- GeOSe [P2_13]: SevenNet-l3i5 (machine-learned potential) (remark: without LO-TO splitting) maximum zone-center phonon frequency (no LO-TO splitting) 307 cm^-1
- C11b molybdenum digermanide, +0.5% (001) biaxial strain: PET-MAD-S 1.6 (machine-learned potential) (remark: without LO-TO splitting) maximum zone-center phonon frequency (no LO-TO splitting) 253 cm^-1
- CdSO4 [Cmcm]: GGA-PBEsol (remark: without LO-TO splitting) maximum zone-center phonon frequency (no LO-TO splitting) 1093 cm^-1
- MgZn2O3 [I-4m2], ε_biax = +2.4% in the (001) plane, all other strains zero: rigid-ion Morse (force field) (remark: without LO-TO splitting) maximum zone-center phonon frequency (no LO-TO splitting) 606 cm^-1
- La2Sc4InGaN8 [Cmmm]: SevenNet-0 (machine-learned potential) (remark: without LO-TO splitting) maximum zone-center phonon frequency (no LO-TO splitting) 657 cm^-1
- CdTe (cadmium(II) telluride), +1.2% (001) biaxial strain: PBE+D3(BJ) (remark: without LO-TO splitting) maximum zone-center phonon frequency (no LO-TO splitting) 145 cm^-1; vs observed: unstrained CdTe (F-43m): highest zone-centre phonon 141 cm⁻¹ (Raman scattering)
- Ga2CS [R3m]: GGA-PBEsol (remark: without LO-TO splitting) maximum zone-center phonon frequency (no LO-TO splitting) 638 cm^-1
- InGaAs2 [P3m1], +0.75% biaxial strain in the (11-20) plane: PET-OMat-S+D3(BJ) (machine-learned potential) (remark: without LO-TO splitting) maximum zone-center phonon frequency (no LO-TO splitting) 238 cm^-1
- In2AlAs2Sb [P3m1], P = 1 GPa: GGA-PBEsol (remark: without LO-TO splitting) maximum zone-center phonon frequency (no LO-TO splitting) 309 cm^-1
- Ta4V3C7 [R-3m]: PET-MAD-S 1.6 (machine-learned potential) (remark: without LO-TO splitting) maximum zone-center phonon frequency (no LO-TO splitting) 664 cm^-1
- GaAl2N3 [I-4m2]: PBEsol+D3(BJ) (remark: without LO-TO splitting) maximum zone-center phonon frequency (no LO-TO splitting) 780 cm^-1
- Sc2O3 [R3m]: GGA-PBEsol (remark: without LO-TO splitting) maximum zone-center phonon frequency (no LO-TO splitting) 620 cm^-1; vs observed: Sc2O3 (Ia-3): highest zone-centre phonon 669 cm⁻¹ (powder, Raman)